compound, symmetry, case, lab value, functional, remark, εs
post-perovskite magnesium metagermanate, -, under biaxial strain of -1% in the (010) plane, "unstrained MgGeO3 (Pbca): static permittivity 6.8 (polycrystal, microwave dielectric measurement)", PBEsol, -, 18
AlPOSe3, No. 1, -, -, PBEsol, -, 8
Na4Be4AsP3, Imm2, -, -, PBEsol, doubtful, 12
delafossite YCuO2, R-3m, "+2% biaxial strain in the (11-20) plane, other dimensions held", -, r2SCAN, -, 11